DFT results

1. palladium diarsenide (PdAs2) in I4/mmm, biaxially strained by +2.4% in the (001) plane: vdW-DF-cx volume per atom 18 Å³ per atom [observed: unstrained PdAs2 (Pa-3): volume 17.81 Å³/atom (diffraction)]
2. Li2NiH4 in I4/mmm: GGA-PBEsol (remark: doubtful) static εr 10